Simulation summary

The (101) surface of NbAu4 (I4/mmm) (8.6 Å film) was studied in DFT (r2SCAN), where its surface energy γ equals 1.4 J/m2.
the HfPtAl(101̄0) surface (P6̄2m, no. 189) (12.3-Å-thick slab) was studied in DFT (PBEsol), where its surface energy γ equals 2.3 J/m2.
In experiments on bulk InTe (I4/mcm), the band gap is 0.22 eV (polycrystal, optical absorption). The (101) surface of InTe (I4/mcm) (10.8 Å film) was studied in WC, where its theoretical E_gap equals 0.0 eV.
The neutral Nb vacancy in NbMo₆ (R3̄, no. 148) (niobium-rich, 35 atoms/cell) was studied in DFT (r2SCAN), where its formation energy E_f equals 3.7 eV.
Within PBEsol+DMFT, V₄AgGaC₂ (P6̄m2, no. 187) is found to have a largest persistent d-electron local moment in the paramagnet of 0.156 Bohr magnetons and a largest equal-time local magnetic moment of any d shell of 1.812 Bohr magnetons.
Within hybrid DFT (HSE06), H₂MgHgO₂F₂ (Pm, no. 6) (remark: doubtful: it includes the strain energy of another functional's geometry) is found to have a ΔH_f of -1.8 eV per atom.
Within DFT (r2SCAN), Sb₂TaVO₈ (Cm, no. 8) (remark: doubtful: the cell and its end members may not have kept one structure) is found to have an alloy formation enthalpy from the Cmc21 parent compounds SbVO₄ and SbTaO₄ of 13.65 meV per atom.
Within optB88-vdW, neutral antisite Pt on the Pd sublattice (site 2 of 2) in Ba₈Pt₂Pd₃ (C2/m, no. 12) (vs. pure elements, 26 atoms/cell) (remark: doubtful: it includes the strain energy of another functional's geometry) is found to have a formation energy E_f of -0.7 eV.
The (11-20) surface of CoNiCu3 (R3m) (6.2 Å film) was studied in DFT (PBEsol), where its magnetization M equals 0.4 μB per atom.
Within DFT (r2SCAN), Mo4CoGaSe8 (F-43m) is found to have a mass per unit volume of 6.688 g/cm3, a mean distance to the closest neighbouring atom of 2.354 Å, an a-axis length of 10.44 Å and a mean nearest-neighbour (NN) separation for selenium of 2.321 Å.
Within DFT (PBEsol), Ti₃PN (Cmcm, no. 63) is found to have a ΔH_f of -1.6 eV per atom.
V5Pd7 (C2/m) was studied in hybrid DFT (HSE06), where its theoretical E_gap equals 0.0 eV.
ordered NbTe₁.₇₅S₀.₂₅ (P3m1, no. 156) was studied in r2SCAN+D3(BJ) (remark: doubtful: the cells may differ in a second way, such as a distortion that only some of them made, so their differences needn't come from the stated change), where its DOS near E_F (about ±0.4 eV) equals 0.701 states/eV per atom and its alloy formation enthalpy from the P3̄m1 parent compounds NbTe₂ and NbS₂ equals 14.57 meV per atom.
ZrIr5 (P2/m) was studied in DFT (PBEsol), where its Debye temperature Θ_D from the average sound velocity equals 410.6 K.
Cs₂GeF₂Br₂Cl₂ (Fmmm, no. 69) was studied in DFT (r2SCAN), where its ΔH_f equals -2.0 eV per atom.
Neutral antisite Zr on the Zn sublattice in ZrCo₂Zn (P4/mmm, no. 123) (vs. pure elements, 32 atoms/cell) was studied in hybrid DFT (HSE06) (remark: doubtful: it includes the strain energy of another functional's geometry), where its formation energy E_f equals 0.0 eV.